{"compound": "Mg4 S1 Se3", "space_group": "R3m", "method": "HSE06 hybrid DFT", "calculated E_g [eV]": 3.7}
{"compound": "K8 O9 Pb2", "space_group": "P1", "method": "GW (G₀W₀@HSE06)", "calculated E_g [eV]": 4.3}
{"compound": "Mo2Mn3Ge", "space_group": "P63/mmc", "method": "r2SCAN meta-GGA", "calculated E_g [eV]": 0.0}
{"compound": "Co1 O4 Sc1 V1", "space_group": "Imma", "method": "r2SCAN+U", "calculated E_g [eV]": 1.2}
{"compound": "Bi2 Sb2 Se5 Te1", "space_group": "P2_1/m", "method": "r2SCAN+rVV10", "calculated E_g [eV]": 0.8}
{"compound": "Al3 Ga4 H4 K8 Mn1 O20", "space_group": "P1", "method": "HSE06 hybrid DFT", "calculated E_g [eV]": 1.6}
{"compound": "Cl3 Rb4 Si1", "space_group": "I-43m", "method": "r2SCAN meta-GGA", "calculated E_g [eV]": 2.3}
{"compound": "Ca2AlVO6", "space_group": "P21/c", "method": "HSE06 hybrid DFT", "calculated E_g [eV]": 3.0}
{"compound": "Cl4 Lu1 Sc1", "space_group": "P-3m1", "method": "HSE06 hybrid DFT", "calculated E_g [eV]": 0.8}
{"compound": "O4 Ti1 Zr1", "space_group": "P2_1/c", "method": "HSE06 hybrid DFT", "calculated E_g [eV]": 4.3, "measured": "O4 Ti1 Zr1 (alloy, Pbcn): band gap = 3.65 eV (diffuse reflectance at room temperature)"}
{"compound": "SrLa2Te4", "space_group": "I-42d", "method": "r2SCAN meta-GGA", "calculated E_g [eV]": 1.7}
{"compound": "Al3 As8 Ga5", "space_group": "P-4", "method": "HSE06 hybrid DFT", "calculated E_g [eV]": 1.8}
{"compound": "B9 Bi2 S9", "space_group": "P2/m", "method": "r2SCAN+rVV10", "calculated E_g [eV]": 0.1}
{"compound": "Cu8Al2O7", "space_group": "R-3m", "system": "no spin", "method": "r2SCAN meta-GGA", "calculated E_g [eV]": 0.2}
{"compound": "ZrO(C2O4)", "space_group": "C2/c", "method": "HSE06+D3", "calculated E_g [eV]": 4.7}
{"compound": "MgGa2SiO6", "space_group": "P-1", "method": "r2SCAN meta-GGA", "calculated E_g [eV]": 3.9}